Comparing methods with experiment: lattice constant a

### CsReF6 (R-3)
| source | value | notes |
|---|---|---|
| PBEsol | 8.045 Å | calculated |
| lab | 7.853 Å | single crystal, 293 K, single-crystal XRD |

### ilmenite-type MnSnO3
| source | value | notes |
|---|---|---|
| PBE+U | 5.437 Å | calculated |
| r2SCAN | 5.369 Å | calculated |
| PBE | 5.419 Å | calculated |
| PBEsol | 5.359 Å | calculated |
| lab | 5.359 Å | diffraction |

### Gd2C3 (I-43d)
| source | value | notes |
|---|---|---|
| PBEsol | 8.223 Å | calculated |
| lab | 8.322 Å | Pu2C3 type, cubic |
| lab | 8.322 Å | body-centred cubic |

### Li2EuGeS4 (I-42m)
| source | value | notes |
|---|---|---|
| r2SCAN | 6.534 Å | calculated |
| PBE0 | 6.535 Å | calculated |
| PBE | 6.554 Å | calculated |
| LDA | 6.41 Å | calculated |
| HSE06 | 6.538 Å | calculated |
| lab | 6.545 Å | tetragonal, 173 K |

### Li2SiF6 (P321)
| source | value | notes |
|---|---|---|
| r2SCAN | 8.165 Å | calculated |
| HSE06 | 8.226 Å | calculated |
| lab | 8.219 Å | trigonal, X-ray diffraction |
| lab | 8.22 Å | hexagonal |

### Mn (P4132)
| source | value | notes |
|---|---|---|
| PBEsol | 5.961 Å | calculated |
| lab | 6.29 Å | β-Mn, phase stable above 727 °C |
| lab | 6.289 Å | β, X-ray diffraction |

### YSe2 (P4/nmm)
| source | value | notes |
|---|---|---|
| r2SCAN | 4.07 Å | calculated |
| PBEsol | 4.016 Å | calculated |
| lab | 4.014 Å | single crystal, single-crystal X-ray diffraction |

### Rh2LiSi2 (P4/mbm)
| source | value | notes |
|---|---|---|
| r2SCAN | 6.989 Å | calculated |
| lab | 6.981 Å | X-ray diffraction |